Q: What does r²SCAN, quasi-harmonic to first order give for Al16SiAs15 (I-43m)?
A: The mean linear thermal expansion at 300 K by r2SCAN is 4.5 10⁻⁶/K, the mean linear thermal expansion from 300 to 1000 K by r2SCAN is 5.3 10⁻⁶/K, the mean Grüneisen parameter at 300 K by r2SCAN is 0.62 and the thermal pressure coefficient at 300 K by r2SCAN is 0.99 MPa/K.

Q: What does r²SCAN, quasi-harmonic to first order give for Cs2TlCuVTe4 (No. 19)?
A: The mean linear thermal expansion at 300 K by r2SCAN is 29.3 10⁻⁶/K, the mean Grüneisen parameter at 300 K by r2SCAN is 1.02 and the thermal pressure coefficient at 300 K by r2SCAN is 1.08 MPa/K.

Q: What does r²SCAN, quasi-harmonic to first order give for 2H delafossite CuAlO2?
A: The mean linear thermal expansion at 300 K by r2SCAN is 6.5 10⁻⁶/K, the mean linear thermal expansion from 300 to 1000 K by r2SCAN is 8.4 10⁻⁶/K, the mean Grüneisen parameter at 300 K by r2SCAN is 1.16 and the thermal pressure coefficient at 300 K by r2SCAN is 3.41 MPa/K.
Experiment gives CuAlO2 (delafossite, R-3m) a linear thermal expansion coefficient of 4.1 10⁻⁶/K (along c, 298 to 1273 K).

Task: estimate the r²SCAN, quasi-harmonic to first order result for BeB2O4 (No. 9).
Answer: mean linear thermal expansion at 300 K by r2SCAN 3.0 10⁻⁶/K, mean linear thermal expansion from 300 to 1000 K by r2SCAN 5.7 10⁻⁶/K, mean Grüneisen parameter at 300 K by r2SCAN 0.81 and thermal pressure coefficient at 300 K by r2SCAN 2.15 MPa/K

Q: What does r²SCAN+rVV10, quasi-harmonic to first order give for sodium bismuth selenide (NaBiSe2) (No. 227)?
A: The mean linear thermal expansion at 300 K by r2SCAN is 20.4 10⁻⁶/K, the mean Grüneisen parameter at 300 K by r2SCAN is 1.67 and the thermal pressure coefficient at 300 K by r2SCAN is 2.54 MPa/K.

Task: estimate the r²SCAN, quasi-harmonic to first order result for CaHf(BO3)2 (R-3).
Answer: mean linear thermal expansion at 300 K by r2SCAN 5.8 10⁻⁶/K, mean linear thermal expansion from 300 to 1000 K by r2SCAN 7.1 10⁻⁶/K, mean Grüneisen parameter at 300 K by r2SCAN 0.85, thermal pressure coefficient at 300 K by r2SCAN 2.00 MPa/K, thermal expansion along a at 300 K by r2SCAN 2.1 10⁻⁶/K and thermal expansion along b at 300 K by r2SCAN 2.1 10⁻⁶/K

Q: What does r²SCAN, quasi-harmonic to first order give for beta-LuBO3?
A: The mean linear thermal expansion at 300 K by r2SCAN is 3.5 10⁻⁶/K, the mean linear thermal expansion from 300 to 1000 K by r2SCAN is 4.6 10⁻⁶/K, the mean Grüneisen parameter at 300 K by r2SCAN is 0.66 and the thermal pressure coefficient at 300 K by r2SCAN is 1.58 MPa/K.
Experiment gives it a linear thermal expansion coefficient of -0.33 10⁻⁶/K (in the basal plane, 293 K, high-temperature powder XRD).

Task: estimate the r²SCAN, quasi-harmonic to first order result for LaAlTeO6 (No. 188).
Answer: mean linear thermal expansion at 300 K by r2SCAN 4.5 10⁻⁶/K, mean linear thermal expansion from 300 to 1000 K by r2SCAN 5.8 10⁻⁶/K, mean Grüneisen parameter at 300 K by r2SCAN 0.85 and thermal pressure coefficient at 300 K by r2SCAN 1.95 MPa/K